PBE+D3(BJ) predicts that Ga₄GeSe₈ in #12 (remark: doubtful: the gap is so narrow that the bands may be crossed or inverted) has a calculated energy gap of 0.12 eV. rVV10 predicts that lead(II) oxide in #129 has a calculated energy gap of 1.20 eV. Experiment gives it a band gap of 1.8 eV (tetragonal alpha-PbO (litharge), single crystal, reflectivity). HSE06@PBE predicts that zirconium silicate in #38 has a calculated energy gap of 6.50 eV. In the lab, ZrSiO4 (phase not stated) shows a band gap of 6.5 eV. r²SCAN predicts that GST124 in #166 (-2.25% uniaxial strain along [1-100]) has a calculated energy gap of 0.00 eV. WC predicts that Cu3Au5 in I4/mmm (-2.4% uniaxial strain along [110], other dimensions held) has a calculated energy gap of 0.00 eV. HSE06@PBE predicts that 8H-zinc sulfide in #186 (-4.5% biaxial strain in the (0001) plane) has a calculated energy gap of 3.33 eV. Measurements on unstrained ZnS (8H, P63mc) find a band gap of 3.83 eV. GGA-PBEsol gives NbSF₂ in #123 a calculated energy gap of 0.00 eV. PBE0 gives NbVLi₂O₆ in #148 a calculated energy gap of 3.26 eV. GW (G0W0 from PBEsol) predicts that wurtzite magnesium oxide (+3% shear strain between [11-20] and [1-100]) has a calculated energy gap of 5.71 eV. In experiments on unstrained MgO (magnesia, Fm-3m), the band gap is 7.8 eV. HSE06@PBE gives SnO2 in P3221 (at 8 GPa) a calculated energy gap of 2.48 eV. In experiments on SnO2 (rutile, P42/mnm) at ambient pressure, the band gap is 3.5 eV. optB88-vdW predicts that AlGa₂N₂P in #156 (-0.75% biaxial strain in the (0001) plane) has a calculated energy gap of 0.00 eV. HSEsol gives In₂TeS in #11 a calculated energy gap of 0.78 eV. DFT-LDA predicts that Pd₂PtFe₉ in #65 (+5.4% shear strain between [100] and [010]) has a calculated energy gap of 0.00 eV. GGA-PBE predicts that Cu5NiO8 in R-3m has a calculated energy gap of 0.00 eV. HSE06@PBE gives ilmenite cadmium metastannate (+0.8% uniaxial strain along [0001]) a calculated energy gap of 2.68 eV. In experiments on unstrained CdSnO3 (ilmenite, R-3), the band gap is 3.07 eV. TPSS predicts that InAgLa₂Sb₄ in #115 has a calculated energy gap of 0.00 eV. GW (G0W0 from PBE) gives Ru₄Ge₃C in #146 (+1.5% uniaxial strain along [0001], other dimensions held) (remark: doubtful: the step to a band edge, which was taken from another method's bands, may not hold here) a calculated energy gap of 0.17 eV. RPBE gives A15 Nb3Ge in Pm-3n (+2% biaxial strain in the (110) plane, other dimensions held) a calculated energy gap of 0.00 eV. When unstrained Nb3Ge (Pm-3n) is measured, the band gap is 0 eV (a metal, no gap). HSE gives Li₅NaAs₂ in #156 a calculated energy gap of 1.42 eV. RPBE+U predicts that yttrium chromite in #62 (remark: not the ground state) has a calculated energy gap of 2.51 eV. DFT-LDA gives GeSi₅N₈ in #6 (-2.4% biaxial strain in the (010) plane, other dimensions held) a calculated energy gap of 3.91 eV. AM05 gives Ti₄C₃N in #166 (+1.5% biaxial strain in the (0001) plane, other dimensions held) a calculated energy gap of 0.00 eV. GGA-PBEsol predicts that In2GaP3 in Imm2 (+1.6% uniaxial strain along [010]) has a calculated energy gap of 0.73 eV. GGA-PBEsol gives ZrGeH₃ in #63 (on the lattice of ZrPbH3) a calculated energy gap of 0.00 eV. LAK gives AsGa₂BN₄ in #6 (on the lattice of InGa2BN4) (remark: doubtful: this method may have relaxed the cell to another structure than the given one) a calculated energy gap of 1.28 eV. r2SCAN+rVV10 gives CoPt₃GeSi₃ in #6 (-1.5% biaxial strain in the (001) plane) a calculated energy gap of 0.00 eV. GGA-PBE gives CaBa₃N₂O in #123 a calculated energy gap of 0.00 eV. GGA-PBE gives cubic zirconia in #225 a calculated energy gap of 3.40 eV. When ZrO2 (Fm-3m) is measured, the band gap is 5.8 eV (cubic fluorite, indirect). WC gives KI in P63/mmc (at 1 GPa) a calculated energy gap of 3.82 eV. Experiment gives KI (rocksalt, Fm-3m) at ambient pressure a band gap of 6.2 eV. GW (G0W0 from PBE) gives ScMg2Se3F in P-6m2 a calculated energy gap of 3.15 eV. GW (G0W0 from PBE) predicts that lanthanum copper oxysulfide in #129 has a calculated energy gap of 2.50 eV. As measured, LaCuOS (P4/nmm) has a band gap of 3.1 eV. HSE06@PBE predicts that AlY₃O₆ in #146 (-1.6% biaxial strain in the (0001) plane) has a calculated energy gap of 6.66 eV.